DFT results

Sr2TaO4 (space group I4/mmm) by r2SCAN+rVV10, harmonic → r2SCAN-calculated lowest optical vibrational frequency at Γ (minus sign for imaginary modes) 98 1/cm, highest q = 0 phonon frequency from the analytic part of the r2SCAN dynamical matrix 660 1/cm, min. cell-doubling phonon freq. (r2SCAN, imaginary as negative) 40 1/cm, max. imag. phonon freq. (r2SCAN, listed as negative, 0 if none) 0 1/cm, highest r2SCAN phonon frequency 750 1/cm, first moment of the normalized r2SCAN phonon density of states 275 1/cm
F36Mo3O4Sb4W (space group P1, #1) by r2SCAN+rVV10 → shear elastic modulus 10 GPa, tensile modulus 25 GPa
Ta4GaB (space group P4/mcc), (110) surface by r2SCAN → work function φ 4.0 eV
F9KTe2(1 0 0) surface (space group P-1, #2) by r2SCAN+rVV10 → E_surf 0.3 J/m^2
SrSeO3 (space group P21/m) by an estimate of Ce³⁺'s light (r2SCAN+U ΔSCF and a learned potential's force constants, scaled to measurement) → est. Ce(III) 5d-to-4f transition energy in emission 3.47 eV
AuGa3Pr (space group I4mm, #107) by r2SCAN+rVV10 (remark: 4f moments left out) → net magnetic moment μ 0.0 μB per atom
As4Cd2Si(0 0 1) surface (space group Pnma, #62) by RPBE → CO adsorption energy using the revised PBE functional of Hammer, Hansen and Nørskov -0.04 eV
BO6Sc3 (space group Cmc2_1, #36) by HSE06 → calculated minimum direct energy gap 5.64 eV
CeOSbZn (space group P4/nmm, #129) by r2SCAN+rVV10 → elongation of the Wulff shape 1, equilibrium morphology flatness 1.15, area-weighted mean surface energy from the Wulff construction 0.84 J/m^2, formation energy of a 5 nm nanoparticle -1.746 eV per atom, ECS sphericity 0.94, area fraction of {001} facets in the Wulff shape 0.0 %
BaMnRuP2 (space group P4/nmm) by r2SCAN → cell volume per atom 21 Å^3/atom
Ag4Ba4Si2Te9(1 1 0) surface (space group Pbam, #55) by r2SCAN → E_surf 0.4 J/m^2
Ca3Pd2Zn9 (space group Immm, #71) by r2SCAN → cell volume per atom 18 Å^3/atom
Ag2CdS2Se2Sn (space group C2, #5), point defect Cu_{i} by the study of a defect (r2SCAN+rVV10, against HSE06's band edges) → defect formation energy (DFE) with E_F at the center of the band gap, under defect-favoring growth conditions 0.94 eV, interstitial E_f at E_F = E_g/2 (elemental chemical potential) 0.52 eV
MoNb2(1 0 5) surface (space group I4/mmm, #139) by r2SCAN → work function φ 4.1 eV
Be15MoO16(0 1 0) surface (space group Cm, #8) by r2SCAN → E_surf 0.9 J/m^2
O3-CrNaO2 by r2SCAN+rVV10, for its lowest face → E_surf 1.25 J/m^2, E_vac − E_VBM for this surface 3.57 eV
NaNb6Se8 (space group P-3, #147) by r2SCAN+rVV10 → density 6.62 g/cm3, energy relative to competing phases 8 meV/atom, atomisation energy per atom 5.28 eV per atom, N(E_F) 0.16 per eV per atom
LiRh4Al3 (space group I4/mmm) by r2SCAN → cell volume per atom 13 Å^3/atom
LiPd (space group P-6m2), (10-11) surface by the study of adsorption in BEEF-vdW (on RPBE's structures) → BEEF-vdW ensemble uncertainty in the H adsorption energy 0.09 eV, BEEF-vdW ensemble uncertainty in the S adsorption energy 0.17 eV, spread of the difference between the H* and S* binding energies across the BEEF-vdW ensemble 0.14 eV
tetragonal Cu2HgI4 by HSE06 → calculated minimum direct energy gap 1.80 eV, calculated electronic band gap E_g with SOC included 1.56 eV [experiment: Cu2HgI4 (I-42m): band gap 1.96 eV (film, optical measurement)]
Ca2O3Zn (space group C2/c, #15) by HSE06 → calculated band gap 4.3 eV
CdMgSe4Zn2 (space group I-4, #82) by r2SCAN+rVV10, without spin-orbit coupling, at 300 K → electron effective mass for density of states calculations 0.15 m₀, hole DOS mass 2.15 m₀
AlCa4FO19Si4Ti3 (space group P-1, #2) by HSE06 → calculated band gap 4.8 eV
Cd2MgTe3 (space group Cc, #9) by HSEsol → formation energy -0.7 eV per atom